Simulation summary

| crystal | space group | system | experiment | functional | remark | result |
|---|---|---|---|---|---|---|
| SrAu2AgGe | - | (010) film, about 9 Å thick ({100} on the underlying tetragonal axes) | - | SOGGA | - | calculated E<sub>g</sub> 0.00 eV |
| MgScZr | No. 129 | neutral antisite Zr on the Sc sublattice (Zr<sub>Sc</sub>), 24-site supercell, all Δμ = 0 relative to the elemental phases | - | DFT (LDA) | doubtful: it includes the strain energy of another functional's geometry | formation enthalpy 0.15 eV |
| Sc<sub>5</sub>TiAs<sub>6</sub> | No. 12 | neutral native As interstitial (As<sub>i</sub>), 36-site supercell, all Δμ = 0 relative to the elemental phases | - | BEEF-vdW | doubtful: it includes the strain energy of another functional's geometry | formation enthalpy 4.25 eV |
| K<sub>2</sub>Mg<sub>3</sub>SiP<sub>4</sub> | No. 5 | - | - | DFT-PBEsol | - | calculated largest E<sub>g</sub> near the Fermi energy 1.256 eV; calculated energy gap between occupied and unoccupied states 1.256 eV |
| BiAlO<sub>3</sub> | No. 99 | Al-site Hg (Hg<sub>Al</sub>), site fraction 1/8 | - | DFT-PBEsol | - | calculated largest E<sub>g</sub> near the Fermi energy 1.832 eV; calculated energy gap between occupied and unoccupied states 0.000 eV |
| RuRhCoAl (11-20) surface | No. 156 | slab thickness = 4.1 Å | - | DFT (LDA) | doubtful: it includes the strain energy of another functional's geometry | surface energy γ 2.72 J/m^2 |
| Ag<sub>2</sub>SnTiS<sub>4</sub> | No. 31 | - | - | DFT (LDA) | doubtful | electron effective mass m* 1.07 m_e |
| TiNb<sub>3</sub>C<sub>2</sub>As<sub>2</sub> | No. 156 | Ti-site Ag (Ag<sub>Ti</sub>), site fraction 1/4 | - | DFT-PBEsol | - | near-Fermi-level density of states (DOS, window half-width ≈ 0.4 eV) 0.334 states/eV per atom |
| Fe<sub>2</sub>Co<sub>3</sub> (0001) surface | No. 166 | slab thickness = 8.1 Å | - | DFT-PBEsol | - | surface energy γ 2.99 J/m^2 |
| CaCu<sub>3</sub>Ir<sub>4</sub>O<sub>12</sub> | No. 204 | Cu-site Au (Au<sub>Cu</sub>), site fraction 1/6 | - | PBEsol+U | - | near-Fermi-level density of states (DOS, window half-width ≈ 0.4 eV) 0.664 states/eV per atom |
| dinickel germanide | No. 194 | - | - | HSE12s | - | near-Fermi-level density of states (DOS, window half-width ≈ 0.4 eV) 0.372 states/eV per atom |
| CsRbBr<sub>2</sub>F<sub>12</sub> | No. 166 | - | - | DFT-r2SCAN | - | excess enthalpy over a mechanical mixture of R-3m CsBrF<sub>6</sub> and R-3m RbBrF<sub>6</sub> 1.511 meV per atom |
| Sr<sub>3</sub>Pt<sub>4</sub>Al<sub>4</sub> | No. 121 | Al-site Zn (Zn<sub>Al</sub>), site fraction 1/12 | - | DFT-HSE06 | - | ΔE<sub>sub</sub> 0.76 eV |
| Pb<sub>5</sub>Sn<sub>2</sub>Se<sub>7</sub> | No. 71 | neutral Se-site vacancy (V<sub>Se</sub>) (site 3 of 4), 28-site supercell, all Δμ = 0 relative to the elemental phases | - | r²SCAN+rVV10 | doubtful: it includes the strain energy of another functional's geometry | formation enthalpy 2.61 eV |
| Au<sub>5</sub>Zn<sub>2</sub> (100) surface | No. 15 | slab thickness = 12.7 Å | - | DFT-PBEsol | - | near-Fermi-level density of states (DOS, window half-width ≈ 0.2 eV) 0.338 states/eV per atom |
| YAgSn | - | thin film exposing the (10-10) face, roughly 8 angstroms thick | - | DFT-HSE06 | - | near-Fermi-level density of states (DOS, window half-width ≈ 0.2 eV) 0.319 states/eV per atom |
| Ga3Al2As5 | I-4m2 | (100) surface, 4.0 Å film | - | DFT-HSE06 | - | CBM depth below vacuum 3.43 eV |
| MgRuIrSn | No. 216 | Sn-site Sb (Sb<sub>Sn</sub>), 12.5% Sb-doped | - | SCAN+rVV10 | - | near-Fermi-level density of states (DOS, window half-width ≈ 0.4 eV) 0.337 states/eV per atom |
| Y<sub>8</sub>As<sub>4</sub>PSe<sub>3</sub> | No. 166 | neutral native As interstitial (As<sub>i</sub>), 32-atom simulation cell | - | DFT (LDA) | - | near-Fermi-level density of states (DOS, window half-width ≈ 0.4 eV) 0.278 states/eV per atom |
| MgBi2O6 | P42/mnm | Te substituting for Bi, 1 in 8 | undoped MgBi2O6 (P42/mnm): band gap 1.8 eV (powder, optical band gap) | DFT-HSE06 | - | calculated largest E<sub>g</sub> near the Fermi energy 0.769 eV; calculated energy gap between occupied and unoccupied states 0.000 eV |
| YGeS (101) surface | No. 129 | slab thickness = 10.3 Å | - | DFT-PBEsol | doubtful | workfunction 4.28 eV |
| In<sub>3</sub>AlAs<sub>2</sub>Sb<sub>2</sub> | No. 42 | neutral As-site vacancy (V<sub>As</sub>), 32-atom simulation cell | - | DFT-HSE06 | - | calculated largest E<sub>g</sub> near the Fermi energy 0.230 eV; calculated energy gap between occupied and unoccupied states 0.000 eV |
| Ga2Al6N7P | P3m1 | neutral N vacancy (site 6 of 7), 48-atom cell | - | DFT-r2SCAN | - | near-Fermi-level density of states (DOS, window half-width ≈ 0.4 eV) 0.102 states/eV per atom |
| CdAl<sub>4</sub>As<sub>4</sub>S | No. 8 | - | - | DFT-r2SCAN | doubtful | electron effective mass m* 0.34 m_e |